[DFT-LDA] In2GaN3 (Cmc21), (100) surface, 10.4 Å film: theoretical energy band gap = 0.54 eV
[DFT-LDA] Zr2Al (I4/mcm): DOS near EF (about ±0.4 eV) = 1.127 states/eV per atom
[AM05] ε-TaN(10-10) surface (P-62m, No. 189), 16.6 Å thick layer: DOS near EF (about ±0.2 eV) = 0.245 states/eV per atom
[PW91] PbSnSeS, two-dimensional (2D) nanosheet (remark: doubtful): electron affinity χ = 2.79 eV
[WC] Mg2ZnCd5O8 (Pm): mixing energy relative to MgZn3O4 and MgCd3O4 in the Pm structure = 8.713 meV/atom
[GGA-PBE] hexagonal TiSiC2(11-20) surface (P6_3mc, No. 186), 8.0 Å thick layer: electron affinity χ = 3.41 eV
[rSCAN] tetragonal KNaH2(110) surface (P4/mmm, No. 123), 7.7 Å thick layer: electron affinity χ = 0.80 eV
[DFT-LDA] trigonal HgZnS2 (P3m1, No. 156), As(S) (site 1 of 6), sublattice concentration 1/18 (remark: doubtful: it includes the strain energy of another functional's geometry): ΔE_sub = 1.70 eV
[r²SCAN] orthorhombic In2Ga3Sb5 (Imm2, No. 44): unit-cell parameter a = 4.457 angstrom, b lattice parameter = 22.33 angstrom, lattice constant c = 6.289 angstrom, mass density = 5.560 g/cc, ⟨dNN⟩ = 2.689 angstrom, shortest interatomic distance = 2.656 angstrom
[MACE-MPA-0 (machine-learned potential)] tetragonal Pb3SnTe3S (P4/mmm, No. 123): volume = 33.1 Å³/atom
[DFT-LDA] hexagonal BP (P6_3/mmc, No. 194), two-dimensional (2D) nanosheet, 3 layers thick (remark: doubtful: the gap is so narrow that the bands may be crossed or inverted): theoretical Eg (direct) = 0.032 eV; vs experiment: BP (F-43m): smallest direct gap = 4.25 eV (film, photo- and electroreflectance)
[PET-OMAD-S (machine-learned potential)] fcc Ag, C(i)[0], 27 atoms per supercell, pure elements as reference: defect formation energy = 4.10 eV
[GGA-PBE] rhombohedral In5P4As (R3m, No. 160): unit-cell parameter a = 4.246 angstrom, lattice constant c = 52.01 angstrom, mass density = 4.743 g/cc, ⟨dNN⟩ = 2.588 angstrom, shortest interatomic distance = 2.579 angstrom
[r²SCAN] ZrTiGe2 (Amm2), (010) surface, 7.7 Å film: DOS near EF (about ±0.2 eV) = 0.697 states/eV per atom
[HSE06@PBE] orthorhombic SiGe(010) surface (Imm2, No. 44), hydrogen-terminated film, 3.9 Å thick: theoretical Eg (direct) = 2.752 eV
[PET-OMAD-S (machine-learned potential)] tetragonal Hf2Zr2Si4SeS3 (I4mm, No. 107): volume = 16.7 Å³/atom
[GGA-PBE] monoclinic TaW(100) surface (P2/m, No. 10), 6.6 Å thick layer: surface energy γ = 3.32 J m-2
[DFT-LDA] orthorhombic SrSnS3(010) surface (Pnma, No. 62), 5.8 Å thick layer: valence band maximum below the vacuum level = 6.29 eV
[GGA-PBEsol] MgIn2HfO6 (P-3m1), (11-20) surface, 7.0 Å film: electron affinity χ = 4.04 eV
[PET-OMat-S+D3(BJ) (machine-learned potential)] hexagonal Al2SeS (P-6m2, No. 187), Al(Se)[0], 32 atoms per supercell, pure elements as reference: defect formation energy = 3.58 eV
[GGA-PBE] orthorhombic In2TeS2 (Imm2, No. 44): mass density = 4.514 g/cc, ⟨dNN⟩ = 2.595 angstrom, unit-cell parameter a = 4.060 angstrom, b lattice parameter = 13.20 angstrom, lattice constant c = 5.784 angstrom, average distance from Te to its 2 nearest neighbors = 2.744 angstrom
[MACE-MPA-0 (machine-learned potential)] ZrSiC2 (R3m), In substituting for Si, 1 in 7: ΔE_sub = 0.34 eV
[WC] 6H-SiC, P(C) (site 2 of 3), sublattice concentration 1/24 (remark: doubtful: it includes the strain energy of another functional's geometry): ΔE_sub = 2.46 eV
[r²SCAN] monoclinic Sn2GeSe6 (C2/m, No. 12), two-dimensional (2D) nanosheet, 1L: electron affinity χ = 5.47 eV